## Nb4InSiC2 (P-6m2)
r²SCAN results
electrons per atom (filled shells, Si 3p): 2.7
band centre from the Fermi level (filled shells, Si 3p): -3.21 eV
electrons per atom (filled shells, C 2p): 3.1
band centre from the Fermi level (filled shells, C 2p): -4.63 eV

## BiNi₂ScO₆ (R3, No. 146)
r2SCAN+U results
energy of formation: -1.84 eV/atom

## Fe₄Te₃Se (P1, No. 1)
r2SCAN+rVV10 results
gap slope with pressure: -25.2 meV/GPa
calculated gap slope with log volume: 0.54 eV
calculated least direct gap slope with log volume: 0.77 eV
log moment slope with log volume: 0.24
hydrostatic bulk modulus: 21.3 GPa

## C₄H₂OS₄ (P2₁/c, No. 14)
r2SCAN+rVV10 results
volume: 14.5 Å³/atom
experimental value: volume 15.27 Å³/atom (293 K, diffraction)

## ScTiCoRu (F-43m, No. 216)
r²SCAN results
volume: 14.8 Å³/atom

## KCuFeS₂ (I-4m2, No. 119)
r²SCAN results
mean spins with what they induce (Fe): 4 μB

## La2Pd3ZnAl4 (P-4m2)
r²SCAN results
nearest neighbours (Pd–Al): 2.51 Å
nearest neighbours (Zn–Al): 2.57 Å
nearest neighbours (La–Al): 3.33 Å

## CsAgZnI₄ (P2₁/m, No. 11)
r2SCAN+rVV10 results
electrons per atom (filled shells, Cs 5p): 6.0
band centre from the valence band top (filled shells, Cs 5p): -7.94 eV
electrons per atom (filled shells, Ag 4d): 9.9
band centre from the valence band top (filled shells, Ag 4d): -2.63 eV
electrons per atom (filled shells, Zn 3d): 10
band centre from the valence band top (filled shells, Zn 3d): -6.48 eV

## RhGeO₄ (I4₁md, No. 109)
r²SCAN results
plasma frequency: 0.95 eV
rms Fermi velocity: 1.55 ×10⁵ m/s
resistivity times mean free path: 109 ×10⁻¹⁶ Ω m²
lowest plasma frequency: 0.70 eV
highest plasma frequency: 1.05 eV
resistivity times mean free path along best axis: 91.4 ×10⁻¹⁶ Ω m²

## Mg5IrPt4 (P4/mmm)
r²SCAN results
electrons per atom (filled shells, Ir 5d): 8.6
band centre from the Fermi level (filled shells, Ir 5d): -1.99 eV
electrons per atom (filled shells, Pt 5d): 9.4
band centre from the Fermi level (filled shells, Pt 5d): -3.32 eV

## MoSeCl₃ (C2/c, No. 15)
HSE06 results
calculated band gap: 2.67 eV

## KTl₂CaCl₅ (Cmc2₁, No. 36)
r2SCAN+rVV10 results
field gradient Vzz (K): -2.80 ×10²¹ V/m²
field gradient's asymmetry (K): 0.77
quadrupole coupling size (K): 4.08 MHz
highest NQR line (K): 2.24 MHz
field gradient Vzz (Ca): 1.18 ×10²¹ V/m²
field gradient's asymmetry (Ca): 0.38

## K₂CuFe(CN)₆ (C2/m, No. 12)
r²SCAN results
log moment slope with log volume: 0.16
hydrostatic bulk modulus: 29.5 GPa

## Mg₂RhAu₆ (C2/m, No. 12)
r²SCAN results
elastic constant (C44): 47.2 GPa
elastic constant (C55): 33.1 GPa
elastic constant (C66): 61.7 GPa
elastic constant (C15): -1.1 GPa
elastic constant (C25): 4.8 GPa
elastic constant (C35): 0.2 GPa

## ScMg₁₄Ag (P4/mmm, No. 123)
r²SCAN results
absorption of a small sphere in water (400 to 700 nm): 8.5 μm²/μm³
absorption of a small sphere in water (700 to 1350 nm): 2.0 μm²/μm³

## La₅Ru₂Pt₂ (Cmce, No. 64)
r²SCAN results
width of hyperbolic range: 0.00 eV
mean interband ε2 from 800 to 2500 nm: 47

## C₁₁H₁₃N₂O₅PZn (P2₁, No. 4)
r2SCAN+rVV10 results
electrons per atom (filled shells, N 2p): 3.6
band centre from the valence band top (filled shells, N 2p): -7.47 eV
electrons per atom (filled shells, H 1s): 0.6
band centre from the valence band top (filled shells, H 1s): -6.55 eV
electrons per atom (filled shells, Zn 3d): 9.9
band centre from the valence band top (filled shells, Zn 3d): -5.63 eV

## Ag₄Au₃Ge (Immm, No. 71)
r²SCAN results
unscreened plasma energy of free electrons: 6.66 eV
least unscreened plasma energy over polarisations: 5.79 eV
plasmonic quality −ε1/ε2 at 633 nm: 1.2
sunlight absorbed by an opaque piece: 26 %
daylight through a 10 nm film: 33 %
width of hyperbolic range: 0.00 eV

## C₁₀H₈ClCuN₂S (P-1, No. 2)
r2SCAN+rVV10 shifted to the HSE06 gap results
calculated onset above band gap: 0.08 eV
onset of direct absorption at 10 per μm: 2.56 eV
direct absorption at 589 nm: 0.00 per μm
efficiency of an ideal solar cell 0.5 μm thick by direct absorption: 12.9 %

## La₈Ga₂Ti₂O₁₉ (Pm, No. 6)
r²SCAN results
nearest neighbours (Ga–O): 1.76 Å
nearest neighbours (Ti–O): 1.78 Å
nearest neighbours (La–O): 2.36 Å

## KNd(NH₂)₄ (C2/c, No. 15)
HSE06 results
remark: 4f levels left out
calculated band gap: 4.11 eV

## C20H18B2N2O12 (P-1)
r2SCAN+rVV10 results
quadrupole coupling size (N): 0.963 MHz
highest NQR line (N): 0.788 MHz

## Al2AsS4 (P4/nnc)
r²SCAN results
energy above hull: 61 meV/atom
cohesive energy: 4.00 eV/atom
density: 2.72 g/cm³

## Ba₆Pd₂Au (C2/m, No. 12)
r2SCAN+rVV10 results
magnetisation: 0.017 T
spin polarisation at Fermi level: 27 %

## TiNb2Ir5 (Pbam)
r²SCAN results
mean Bader charge (Ti): 1.54 e
mean Bader charge (Nb): 1.53 e
mean Bader charge (Ir): -0.92 e

## RbLuMo2O8 (P-3m1)
r²SCAN results
electron mass (in the ab plane): 1.3 m_e
electron mass (along c): 5.9 m_e

## LaSn2Sb2 (Cmcm)
r2SCAN+rVV10 results
mean Bader charge (La): 1.49 e
mean Bader charge (Sn): 0.05 e
mean Bader charge (Sb): -0.80 e

## La₂Ag₅Zn₁₂ (R-3m, No. 166)
r²SCAN results
calculated band gap: 0.00 eV

## ZrTe₂Br₅ (C2/m, No. 12)
r2SCAN+rVV10 results
band centre from the valence band top (filled shells, Br 4p): -1.88 eV

## ScIr₄Al₃ (P4/mmm, No. 123)
r²SCAN results
reflectance (450 nm): 47 %
reflectance (550 nm): 45 %
reflectance (633 nm): 41 %
reflectance (650 nm): 41 %

## RbDy(CO₃)₂ (C2/c, No. 15)
r²SCAN results
distance to the next valence band: 0.22 eV

## InTa₅S₈ (C2/m, No. 12)
r²SCAN results
interband ε2 (0.5 eV): 13
interband ε2 (0.75 eV): 9.6
interband ε2 (1 eV): 13
interband ε2 (1.25 eV): 17
interband ε2 (1.5 eV): 15
interband ε2 (2 eV): 11